formula & space group & case & method & remark & result & experiment \\
\hline
hexagonal SiO2 & No. 182 & +3.38% shear strain between [11-20] and [1-100] & GW (G0W0 from HSE06) & - & calculated minimum vertical band gap 9.273 eV & unstrained SiO2 (P42/mnm): optical gap 8.75 eV (single crystal, 290 K, optical absorption threshold) \\
monoclinic PbSn2Ca3S6 & No. 12 & - & hybrid DFT (HSE06) & - & calculated minimum vertical band gap 0.237 eV & - \\
orthorhombic InSc2YN4 & No. 65 & +0.5% biaxial strain in the (001) plane & hybrid DFT (HSE06) & - & calculated minimum vertical band gap 1.859 eV; strain energy per atom 0.716 meV/atom; average in-plane stress (tensile positive) 2.089 GPa & - \\
orthorhombic Sc2RbCl7 & No. 65 & -3% biaxial strain in the (001) plane & r²SCAN+D3(BJ) & - & calculated minimum vertical band gap 2.832 eV & - \\
MgCd3Hg2Te6 & P3m1 & +1.2% uniaxial strain along [1-100] & hybrid DFT (HSE06) & - & calculated minimum vertical band gap 0.830 eV & - \\
orthorhombic AlGaInP3 & No. 20 & on the lattice of InGaAlAs3 & hybrid DFT (HSE06) & - & calculated minimum vertical band gap 1.770 eV & - \\
rhombohedral PbLu2I2 & No. 166 & -0.75% biaxial strain in the (0001) plane & HSE06+D3(BJ) & - & calculated minimum vertical band gap 0.986 eV; strain energy per atom 0.966 meV/atom; average in-plane stress (tensile positive) -0.613 GPa & - \\
Cs3H2F & Immm & +1.5% biaxial strain in the (001) plane, other dimensions held & r²SCAN+D3(BJ) & - & calculated minimum vertical band gap 3.201 eV & - \\
SnPt2S4Se2 & P3m1 & - & HSE06+D3(BJ) & - & calculated minimum vertical band gap 1.506 eV; polycrystalline shear modulus in the Voigt-Reuss-Hill approximation 37.62 GPa; modulus of elasticity (Hill average) 92.58 GPa; c11 200.7 GPa; c12 58.66 GPa; c13 30.86 GPa & - \\
trigonal ordered Sn0.75Ge0.25S0.5Se1.5 & No. 156 & -2.4% uniaxial strain along [1-100] & r²SCAN+D3(BJ)-ATM & doubtful: the gap is so narrow that the bands may be crossed or inverted & calculated minimum vertical band gap 0.626 eV & - \\
trigonal SnHf2S4Se2 & No. 164 & +3.6% shear strain between [0001] and [1-100] & rVV10 & - & calculated minimum vertical band gap 0.822 eV & - \\
K2PtCl6-type HfRb2Cl6 & - & - & DD-r²SCANH & - & calculated minimum vertical band gap 7.432 eV & - \\